DFT results

Compound	Space group	Case	Theory	Result	experiment
Ba3SnO	Imma, No. 74	CB electrons	HSE06 + spin-orbit coupling	Seebeck coefficient at 300 K (doping 1e+18 per cm³) -24 μV/K; Seebeck coefficient at 300 K (doping 1e+19 per cm³) -132 μV/K; Seebeck coefficient at 300 K (doping 1e+20 per cm³) -69 μV/K; Seebeck coefficient at 300 K (doping 1e+21 per cm³) -34 μV/K	-
CaNi2As2	I4/mmm, No. 139	-	r2SCAN	plasma energy 4.9 eV; root mean square Fermi speed 0.58 ×10⁶ m/s; states of both spins at Fermi level 0.44 per eV per atom; electron phonon coupling lambda 0.53; transport electron phonon coupling 0.55; phonon energy below which half of the transport coupling lies 8.7 meV	plasma energy 4.34 eV (single crystal, in the basal plane, 300 K, ab-plane reflectance)